Calculated properties

| Compound | Space group | System | Theory | Remark | Result | measured |
|---|---|---|---|---|---|---|
| orthorhombic MnNi$_{5}$Zn$_{6}$ | Immm, No. 71 | - | r²SCAN | - | magnetic moment 0.31 Bohr magnetons per atom | - |
| trigonal TiZr$_{3}$S$_{4}$Se$_{4}$ | P3m1, No. 156 | lattice parameters set to TiW$_{3}$S$_{4}$Se$_{4}$ values | r2SCAN+D3(BJ) | - | average nearest-neighbor distance 2.505 angstrom; average of the 6 shortest interatomic distances from the Zr site 2.555 angstrom | - |
| hexagonal PtNi$_{3}$Si$_{2}$ | P$\bar{6}$m2, No. 187 | - | MACE-MPA-0 (machine-learned potential) | - | volume per atom 12.2 Å³/atom | - |
| tetragonal Cs$_{2}$TlCl$_{5}$ | I4mm, No. 107 | +1.5% uniaxial deformation along [110], cell otherwise fixed | LDA | - | electron effective mass 0.47 m0 | - |
| orthorhombic CdHg$_{3}$MgSe$_{5}$ | Imm2, No. 44 | pressurized to 3 GPa | r²SCAN | - | median ħω of optical transitions 4.158 eV | - |
| orthorhombic LiMnSbO | Pmma, No. 51 | lattice parameters set to LiMnAsO values | PBEsol | - | R at 589 nm 44.04 %; 589 nm refractive index 3.643; optical constant k at λ = 589 nm 2.118; 193 nm refractive index 1.571; optical constant k at λ = 193 nm 1.454 | - |
| delafossite LaCuO$_{2}$ | R$\bar{3}$m, No. 166 | +3% biaxial strain parallel to (11$\bar{2}$0) | r2SCAN0 | - | computed band-gap energy 4.75 eV | - |
| AuSe2Br6 | P-1 | at 1 GPa | r2SCAN+D3(BJ) | - | volume per atom 29.1 Å³/atom | - |
| orthorhombic La$_{2}$MoO$_{6}$ | Ccce, No. 68 | - | r²SCAN | doubtful | electron effective mass 2.64 m0 | - |
| hexagonal Li$_{4}$IrAuIn$_{2}$ | P$\bar{6}$m2, No. 187 | - | r²SCAN | doubtful | density of states N(E) averaged over approximately E$_{F}$ ± 0.2 eV 0.370 states/eV per atom | - |
| Y2CoTiO6 | R-3 | - | PBEsol | doubtful | density of states N(E) averaged over approximately E$_{F}$ ± 0.2 eV 0.579 states/eV per atom; DOS spin polarization near E$_{F}$ -99.00 %; highest spin magnetic moment among all atomic sites 2.478 μB | - |
| trigonal barium zincate | P3$_{1}$21, No. 152 | uniaxially strained by +1% along [0001] | WC | - | directionally averaged hole effective mass (harmonic mean) 2.249 m0 | - |
| monoclinic MgVF$_{6}$ | C2/m, No. 12 | C2/m-ordered, unlike-pair fraction 100% | r²SCAN | - | highest spin magnetic moment among all atomic sites 0.841 μB | - |
| rhombohedral Pb$_{2}$SnHg$_{2}$S$_{5}$ | R3m, No. 160 | - | SevenNet-l3i5 (machine-learned potential) | - | volume per atom 24.5 Å³/atom | - |
| tetragonal Ag$_{2}$Cu$_{2}$TiS$_{4}$ | I$\bar{4}$2m, No. 121 | - | HSE06 | - | volume per atom 20.2 Å³/atom | - |
| Nb2GeSe2 | R-3m | - | OFR2 | - | computed band-gap energy 0.00 eV | - |
| tetragonal Na$_{2}$H$_{4}$InO$_{4}$I | P4/nmm, No. 129 | - | HSE06 | - | volume per atom 14.8 Å³/atom | - |
| orthorhombic selenium dioxide | Pmc2$_{1}$, No. 26 | pressurized to 1 GPa | r2SCAN+D3(BJ) | - | volume per atom 13.5 Å³/atom | SeO2 (P42/mbc) at ambient pressure: volume 14.58 Å³/atom (139 K, diffraction) |
| MgDy2S3 | P-3m1 | - | PBEsol+U | - | density of states N(E) averaged over approximately E$_{F}$ ± 0.2 eV 0.448 states/eV per atom; DOS spin polarization near E$_{F}$ -39.20 %; highest spin magnetic moment among all atomic sites 4.918 μB | - |
| Pb7SnS6Se2 | P2/m | +3% biaxial strain in the (100) plane, other dimensions held | PBEsol | - | strain energy 18.61 meV atom⁻¹; average in-plane stress (tensile positive) 3.633 GPa | - |
| tetragonal Mg$_{5}$Zr$_{4}$ | I4/mmm, No. 139 | -2% biaxial strain parallel to (110) | MACE-MPA-0 (machine-learned potential) | - | volume per atom 22.3 Å³/atom | - |
| hexagonal Ru$_{7}$Mo$_{3}$ | P$\bar{6}$m2, No. 187 | - | PBEsol | - | computed band-gap energy 0.00 eV | - |
| trigonal ordered Ta$_{0.5}$Nb$_{0.5}$Pt$_{2}$ | P$\bar{3}$m1, No. 164 | - | AM05 | - | density of states N(E) averaged over approximately E$_{F}$ ± 0.4 eV 1.062 states/eV per atom | - |
| trigonal In$_{6}$TeSe$_{2}$S$_{3}$ | P3m1, No. 156 | - | HSE06+D3 | - | lattice constant a 3.999 angstrom; c 25.58 angstrom; mass density 5.018 g/cc; average nearest-neighbor distance 2.614 angstrom; shortest bond length from In to its first coordination sphere 2.547 angstrom; longest In bond length in the first coordination shell 2.799 angstrom | - |